1. Mn2Cr3GaS8 [R-3m, rhombohedral]: MACE-MPA-0 (machine-learned potential) (remark: not the ground state) volume 19 Å³/atom
2. L12 Pt3Al: LAK volume 15 Å³/atom
3. CoGe2 [Cmce, orthorhombic], uniaxial [100] strain of -2%: r²SCAN volume 14 Å³/atom
4. NiAu5 [C2/m, monoclinic]: EAM (force field) (remark: doubtful: it relaxed to a cell whose proportions differ from the given one's by over 8%) volume 16 Å³/atom
5. B4NP2As [Pmm2, orthorhombic], at 3 gigapascals: rev-vdW-DF2 volume 13 Å³/atom
6. Cu2CoAl2 [I4/mmm, tetragonal]: HSE06 volume 13 Å³/atom
7. Cu2ZnSiS4 [Pc, monoclinic], under biaxial strain of -3% in the (001) plane: MACE-MPA-0 (machine-learned potential) volume 18 Å³/atom; vs lab value: unstrained Cu2ZnSiS4 (Pmn21): volume = 18.26 Å³/atom (296 K, diffraction)
8. N-Nb2O5, under biaxial strain of -2% in the (001) plane: PBEsol volume 14 Å³/atom; vs lab value: unstrained Nb2O5 (C2/c): volume = 11.91 Å³/atom (diffraction)
9. Ga2AlN2P [P6_3mc, hexagonal], uniaxial [1-100] strain of -4.5%: r2SCAN+rVV10 volume 14 Å³/atom
10. Sc2C [P-3m1, trigonal]: HISS volume 18 Å³/atom
11. GaB4AsSb4 [Cm], -1.2% biaxial strain in the (001) plane: PET-OMAD-S (machine-learned potential) volume 18 Å³/atom
12. Ga2SeTe2 [Imm2], +0.75% uniaxial strain along [100]: PBEsol volume 29 Å³/atom
13. rhombohedral KO3I [R3m]: PET-OMAD-S (machine-learned potential) volume 17 Å³/atom; vs lab value: KO3I (P1): volume = 17.78 Å³/atom (diffraction)
14. Cs2BaSrTe2F2 [P4mm, tetragonal]: PET-OMAD-S (machine-learned potential) volume 31 Å³/atom
15. WMoS4 [Cmm2, orthorhombic]: vdW-DF3-opt1 volume 18 Å³/atom
16. 211 MAX phase Nb2AlC: PBEsol volume 14 Å³/atom
17. 4H-SiC [P6_3mc, hexagonal]: r²SCAN volume 10 Å³/atom; vs lab value: SiC (R3m): volume = 10.35 Å³/atom (diffraction)
18. LaAlRu2O6 [R3, rhombohedral]: r²SCAN volume 11 Å³/atom
19. Sc4C2SbAs [P-6m2, hexagonal], under biaxial strain of -1% in the (11-20) plane: PBEsol volume 17 Å³/atom
20. Mg2Fe2Ge2N [C2/m, monoclinic], under biaxial strain of +1% in the (010) plane: r²SCAN volume 14 Å³/atom
21. SrAgSn [P-62m, hexagonal]: PBEsol volume 26 Å³/atom
22. ZrCoSi [Pnma, orthorhombic], under biaxial strain of +1.2% in the (010) plane: PBEsol volume 15 Å³/atom
23. LiTaO3 [Pnma, orthorhombic]: PBEsol volume 10 Å³/atom; vs lab value: LiTaO3 (R3c): volume = 10.57 Å³/atom (293 K, diffraction)
24. C8H4As2 [P2_1/c, monoclinic], at 4.5 gigapascals: r2SCAN+D3(BJ) volume 11 Å³/atom
25. CaZrSiGeO7 [P1, triclinic], under biaxial strain of -1.6% in the (001) plane: SG4 volume 13 Å³/atom
26. WNb2Mo4 [R3m, rhombohedral]: r²SCAN volume 17 Å³/atom
27. C2MgN2Se2 [P2_1/c, monoclinic], at 3 gigapascals: HSE06+D3 volume 17 Å³/atom
28. La3Au2Sn4 [C2/m, monoclinic]: PET-OMAD-S (machine-learned potential) volume 27 Å³/atom
29. AlGaIn6N6P2 [Cm, monoclinic]: PBEsol volume 16 Å³/atom
30. CaFe7O12 [Im-3, cubic]: SevenNet-0 (machine-learned potential) (remark: not the ground state) volume 11 Å³/atom
31. GeSnC [Ima2, orthorhombic]: LDA volume 17 Å³/atom
32. Pd6Se [R-3m, rhombohedral], uniaxial [1-100] strain of +2%: GFN1-xTB (tight binding) volume 16 Å³/atom